Computed values

At the DFT-LDA level, AlIn5As6 (P3m1, no. 156) (-0.75% (0001) biaxial strain) shows a lattice constant a of 4.192 angstrom, a length of lattice vector c of 20.79 angstrom, a density of 5.514 g/cc, an average nearest-neighbor distance of 2.559 angstrom, a shortest In–neighbor distance in the first coordination shell of 2.588 angstrom and a longest In–X distance (X = first-shell neighbor) of 2.623 angstrom.

According to LAK, Co3Ir4Ru (P2, no. 3) has a magnetization M of 1.21 μB/atom.

At the HSEsol level, BST 50/50 (BaSrTi2O6) (P4/mmm, no. 123) shows a theoretical minimum direct band gap of 3.151 eV. In experiments on BaSrTi2O6 (alloy, Pm-3m), the smallest direct gap is 3.96 eV (film, optical transmittance).

According to PET-OMat-S (machine-learned potential), Pd2CoFe (Cmmm, no. 65) has an isotropic shear modulus μ (Hill approximation) of 75.44 GPa, a Young's modulus (Voigt–Reuss–Hill average) of 189.8 GPa, a Voigt-Reuss-Hill Poisson ratio ν_VRH of 0.258, an aggregate compressional wave velocity VP of 4.801 km/s, a polycrystalline shear wave velocity of 2.742 km/s and a ΘD (elastic) of 380.5 K.

At the DFT (PBE) level, CuGaO2 (Pna21) shows a cell volume per atom of 12.3 Å³/atom. Experimentally, CuGaO2 (Pna21) has a volume of 11.90 Å³/atom (293 K, diffraction).

At the r2SCAN meta-GGA level, CdMgNF (P3m1, no. 156) (same cell size and shape as MgZnNF) (remark: doubtful) shows a density of states N(E) averaged over approximately EF ± 0.2 eV of 0.069 states/eV per atom.

At the CHGNet 0.3.0 (machine-learned potential) level, MnBaSb2 (I4/mmm, no. 139) (+2.4% (100) biaxial strain) shows a strain energy Es of 3.244 meV per atom and a mean in-plane stress (negative in compression) of 0.621 GPa.

At the rev-vdW-DF2 level, PtSn3Se8 (C2/m, no. 12) (-1% (001) biaxial strain) shows a longest Pt–X distance (X = first-shell neighbor) of 2.541 angstrom and a lattice strain perpendicular to the (001) planes of 0.505 %.

According to MACE-MPA-0 (machine-learned potential), theta-aluminium oxide (C2/m, no. 12) (+2.25% [001]/[010] shear strain) (remark: without LO-TO splitting) has a highest Γ-point phonon frequency of 796 cm^-1. As measured, unstrained Al2O3 (corundum, R-3c) has a highest zone-centre phonon of 751 cm⁻¹ (ceramic, Raman backscattering).

According to PBE+D3(BJ), GaIn3Se4 (P3m1, no. 156) has an average electron effective mass of 0.07 m_e.

At the DFT (PBEsol) level, NiReAs (F-43m, no. 216) (same cell size and shape as ReNiSb) (remark: doubtful: differences from other cells or methods may come from unequal k-meshes, smearings or other settings) shows a lowest optical phonon frequency at Γ (imaginary shown as negative) of 60.46 cm^-1.

At the HSE06 hybrid DFT level, hafnium titanate (HfTiO4) (I-4m2, no. 119) (+1.5% (110) biaxial strain) shows a theoretical minimum direct band gap of 4.000 eV.